Computed values

Q: What does r2SCAN meta-GGA give for MnNi4O8 [C2/m]?
A: The calculated band-gap energy is 0.00 eV.

Task: estimate the HSE06 hybrid DFT result for cubic F6InKRb2.
Answer: calculated band-gap energy 7.52 eV

Q: What does HSE06 hybrid DFT give for TlLuTa2O8 [C2]?
A: The calculated band-gap energy is 3.41 eV.

Q: What does HSE06 hybrid DFT give for Li4PbSb2 [R-3m]?
A: The calculated band-gap energy is 1.02 eV.

Q: What does r2SCAN meta-GGA give for Br2IK [Pa-3]?
A: The calculated band-gap energy is 2.40 eV.

Q: What does r2SCAN meta-GGA give for As2K2W [Ibam]?
A: The calculated band-gap energy is 0.20 eV.

Task: estimate the HSE06 hybrid DFT result for Sc2Zr2O7 [Cm].
Answer: calculated band-gap energy 5.28 eV

Task: estimate the HSE06 hybrid DFT result for NaAlSiS4 [I-4].
Answer: calculated band-gap energy 5.11 eV

Q: What does r2SCAN+rVV10 give for As4IO6Rb [P6/mmm]?
A: The calculated band-gap energy is 3.00 eV.

Q: What does GGA-PBE give for tetragonal BaNi2As2 [I4/mmm]?
A: The calculated band-gap energy is 0.00 eV.
Measurements on BaNi2As2 (I4/mmm) find a band gap of 0 eV (metallic, no gap).

Task: estimate the HSE06 hybrid DFT result for P2S3Se3Ti [R3].
Answer: calculated band-gap energy 2.05 eV

Task: estimate the r2SCANh result for CaK6N8O24 [R3m].
Answer: calculated band-gap energy 4.55 eV